formula  space group  system  method  remark  bulk modulus B [GPa]  experiment
purple plague (AuAl2)  Fm-3m  -  CHGNet 0.3.0 (machine-learned potential)  -  105  -
MnFePtNi  Pmmm  -  PET-OMat-S (machine-learned potential)  -  244  -
MgGeO3  Cm  -  PBE  -  107  MgGeO3 (ilmenite structure, R-3): bulk modulus = 187 GPa (isothermal, pressure derivative assumed 4, static compression)
LiRhAl2  Fm-3m  -  PBE  -  118  -
Bi3Te2Se  P-3m1  -  PET-OMat-S+D3(BJ) (machine-learned potential)  -  42  -
Ta2NbW2C5  R-3m  -  PET-MAD-S 1.6 (machine-learned potential)  -  279  -
SmLaRh2Cu2  Imm2  -  PET-OMat-S (machine-learned potential)  -  104  -
LaSbO4  Cmc21  -  SevenNet-0 (machine-learned potential)  -  125  -
CoAl2  I4/mmm  -  PBE  -  142  -
Pt6BiSb  I4mm  -  PET-OMAD-S (machine-learned potential)  -  168  -
Cd2SSe  P3m1  in the Hg2SSe lattice  PBEsol  -  49  -
α-Sn  Fd-3m  -  MACE-MPA-0 (machine-learned potential)  -  36  bulk modulus = 43 GPa (diamond cubic (alpha))
Ga7AlP3As5  Cm  -  PET-OMAD-S+D3(BJ) (machine-learned potential)  -  75  -
SnAl2  Immm  -  PET-MAD-S 1.6 (machine-learned potential)  -  63  -
GaCu2Zn  P4/mmm  -  SevenNet-l3i5 (machine-learned potential)  -  111  -
SnAl7  P4/mmm  -  PBEsol  -  69  -
MgCo3O4  P2/m  -  rigid-ion Morse (force field)  doubtful  161  -
B4 magnesium selenide  -  -  PET-OMAD-S (machine-learned potential)  -  49  MgSe (Fm-3m): bulk modulus = 62.8 GPa (powder, energy-dispersive X-ray diffraction under pressure)
InAl2Bi3  I-4m2  -  PBEsol  -  40  -
In3AlO6  R3  -  MACE-MPA-0+D3(BJ) (machine-learned potential)  -  174  -
CuCoS2  R-3m  -  MACE-MPA-0 (machine-learned potential)  -  81  -
Ga3As2Sb  P3m1  -  MACE-MPA-0 (machine-learned potential)  -  52  -
La2RuAlO6  Fm-3m  -  SevenNet-0 (machine-learned potential)  -  197  -
W3Co3Ge2Si  P-62m  -  PET-OMat-S (machine-learned potential)  -  235  -
Ni2CoPd  P4/mmm  -  EAM (force field)  -  156  -
Bi2CdS4  I-42d  -  PET-OMAD-S (machine-learned potential)  -  50  -
Ca3CTe  Pm-3m  -  RPBE  -  44  -
RuCoAl2  P4/mmm  -  revPBE  -  180  -
Y5N3P2  R-3m  -  PET-OMat-S (machine-learned potential)  -  118  -
RbLaHf2O6  P4/mmm  -  MACE-MPA-0 (machine-learned potential)  -  171  -
ScInGa2O6  P-3m1  -  MACE-MPA-0 (machine-learned potential)  -  166  -
PbGe9  Imm2  -  PET-OMat-S (machine-learned potential)  -  50  -